- Al2InAsSb2 (No. 8): HSEsol calculated E_g (direct) 1.235 eV
- Ga4B3P7 (Cm), +3% uniaxial strain along [001], other dimensions held: HSE06@PBE calculated E_g (direct) 1.473 eV
- LuBiSc2O6 (P4/mmm), on the lattice of LuBiAl2O6: hybrid DFT (HSE06) calculated E_g (direct) 2.812 eV
- NaZnP (P4/nmm), +1.5% uniaxial strain along [001]: DFT (LDA) calculated E_g (direct) 0.821 eV
- WMoO6 (Amm2), at 1.5 GPa: HSE06@PBE calculated E_g (direct) 3.031 eV
- SnPb4Se5 (No. 166): DFT (LDA) (remark: doubtful: the gap is so narrow that the bands may be crossed or inverted) calculated E_g (direct) 0.067 eV
- InScN2 (No. 123), +1% uniaxial strain along [001]: HSEsol calculated E_g (direct) 2.171 eV
- stannite CdCu2SiTe4, +2.4% uniaxial strain along [110]: DFT-PBE calculated E_g (direct) 0.321 eV
- GeSi3 (No. 160), +4.5% biaxial strain in the (0001) plane, other dimensions held: HSE06@PBE calculated E_g (direct) 0.681 eV
- In2CS (No. 160): HSE03 calculated E_g (direct) 0.334 eV
- B20 ruthenium monosilicide, -2.25% biaxial strain in the (001) plane: hybrid DFT (HSE06) (remark: doubtful: the step to a band edge, which was taken from another method's bands, may not hold here) calculated E_g (direct) 0.725 eV; vs measured: unstrained RuSi (P213): band gap = 0.26 eV (electrical transport)
- Ga3YO6 (No. 146): HSE06@PBE calculated E_g (direct) 4.338 eV
- AlB5N6 (No. 38), at 3 GPa: GFN1-xTB (tight binding) calculated E_g (direct) 1.612 eV
- K2PtH6 (Fm-3m): DFT-PBE calculated E_g (direct) 4.145 eV
- RbNaPb2Cl6 (P4/mmm), at 3 GPa: HSE06+D3(BJ) calculated E_g (direct) 2.047 eV
- GeSi4C5 (Cm), +3% uniaxial strain along [010]: RPBE+D3 calculated E_g (direct) 1.991 eV